r2SCAN+rVV10 gives Rb₄TlCl₅ in I4/m, #87 an elastic stiffness C11 of 42.4 GPa, an elastic stiffness C12 of 11.8 GPa, an elastic stiffness C13 of 5.3 GPa, an elastic stiffness C33 of 48.6 GPa, an elastic stiffness C44 of 3.8 GPa and an elastic stiffness C66 of 10.2 GPa.

r2SCAN+U gives CaNi₂F₆ in P-31m, #162 an avg. spin mag. moment per Ni (own + induced) of 2 μ_B.

r2SCAN gives SrCuAgSn₂ in I-4m2, #119 a per-atom electron population of the occupied Cu(3d) states of 9.8, a copper 3d band centre (filled states only, Fermi level at zero) of -2.88 eV, a per-atom electron population of the occupied Ag(4d) states of 9.8, a silver 4d band centre (filled states only, Fermi level at zero) of -5.31 eV, a per-atom electron population of the occupied Sn(5s) states of 1.6 and a tin 5s band centre (filled states only, Fermi level at zero) of -7.50 eV.

r2SCAN predicts that Ba2ZnAl2 in Immm (remark: elastically unstable) has an elastic stiffness C11 of 90.2 GPa, an elastic stiffness C12 of 15.0 GPa, an elastic stiffness C13 of 2.9 GPa, an elastic stiffness C22 of 43.7 GPa, an elastic stiffness C23 of 14.1 GPa and an elastic stiffness C33 of 60.7 GPa.

r2SCAN predicts that Y₈MgC₄ in C2/m, #12 has an average Y Bader charge of 1.39 e, an average Mg Bader charge of -1.38 e and an average C Bader charge of -2.44 e.

r2SCAN gives MoCr₄Ru in F-43m, #216 a Cr–Cr nearest-neighbor distance of 2.34 angstrom, a nearest-neighbour bond length d(Mo–Cr) of 2.77 angstrom and a nearest-neighbour bond length d(Cr–Ru) of 2.78 angstrom.

r2SCAN predicts that PrP₂ in P2₁/c, #14 has an intraband plasma frequency of 0.61 eV, a Fermi velocity vF (rms) of 2.88 ×10⁵ m/s, a product of electrical resistivity ρ and carrier mean free path λ of 401 ×10⁻¹⁶ Ω m², a lowest free-carrier plasma energy of 0.34 eV, a plasma frequency along the direction where it is highest of 0.72 eV and a ρλ product along the best axis of 293 ×10⁻¹⁶ Ω m².

HSE06 predicts that LaFeHf₂N₄ in Cmcm, #63 has a calculated VBM–CBM gap of 0.2 eV.

r2SCAN+SOC predicts that Tl₂SnAs₂Se₆ in P-3, #147 has a VB spin splitting of 0.00 meV, a coefficient α of the SOC-induced valence-band spin splitting of 0.00 eV Å, a spin-orbit-induced spin splitting in the conduction band of 0.00 meV and a SOC-induced spin-splitting parameter α (conduction band) of 0.00 eV Å.

r2SCAN+rVV10 gives LiReO₂F₄ in P-42₁m, #113 a mass per unit volume of 5.29 g/cm3.

r2SCAN predicts that Ta₂Se in C2/m, #12 has an atomic volume of 18 Å³ per atom. As measured, Ta2Se (P4/nmm) has a volume of 18.67 Å³/atom (diffraction).

r2SCAN gives La₂Mn₃RhP₄ in P-4m2, #115 a rhodium 4d band centre (filled states only, Fermi level at zero) of -3.28 eV, a per-atom electron population of the occupied P(3p) states of 3.9 and a phosphorus 3p band centre (filled states only, Fermi level at zero) of -4.07 eV.